Computed values

DFT-PBE run on SnSTe, 2D sheet finished: density of electronic states g(E) within roughly 0.2 eV on either side of the Fermi level = 0.208 states/eV per atom
DFT-PBEsol run on MgZnO2 (Pmn21), +0.5% biaxial strain in the (001) plane finished: static k value = 7.4
DFT (LDA) run on Sn₄S₂SeTe (#6) finished: directionally averaged hole effective mass (harmonic mean) = 0.247 m₀
HSE06@PBE run on SnSi₂O₆ (#5), biaxially strained by -2.4% in the (001) plane, cell otherwise fixed finished: calculated E_g (direct) = 5.322 eV
DFT-PBEsol run on Ti3Co3Ge2Si (P-6), +1.5% biaxial strain in the (10-10) plane finished: density of electronic states g(E) within roughly 0.2 eV on either side of the Fermi level = 0.803 states/eV per atom, highest spin moment of any atom = 0.000 μ_B
BLYP run on WMoSe₂Te₂ (#156), ε_[11̄00] = -2.4%, uniaxial finished: calculated E_g (direct) = 1.251 eV
DFT-PBE run on yttrium chromium cobalt silicide YCrCo₈Si₄ (#140) finished: volume = 12.3 Å³/atom
optB88-vdW run on Re₂S₃Se (#156) (remark: without LO-TO splitting) finished: highest phonon wavenumber at q = 0 (without LO–TO splitting) = 366 cm-1
DFT (LDA) run on wurtzite gallium(III) arsenide (#186) finished: Debye characteristic temperature from elastic data = 340.4 K [lab value: GaAs (F-43m): Debye temperature 345 K (calorimetric, low-temperature T^3 limit of the heat capacity)]
GW (G0W0 from PBE) run on C (Fd-3m) finished: calculated E_g (direct) = 7.444 eV [lab value: smallest direct gap 7.3 eV (ultraviolet reflectance with Kramers-Kronig analysis)]
r2SCAN+rVV10 run on zirconium(IV) chloride (#13) (remark: doubtful) finished: directionally averaged hole effective mass (harmonic mean) = 1.846 m₀
MACE-MPA-0 (machine-learned potential) run on LiBSe₂ (#156), +1.5% biaxial strain parallel to (0001) (remark: without LO-TO splitting) finished: highest phonon wavenumber at q = 0 (without LO–TO splitting) = 653 cm-1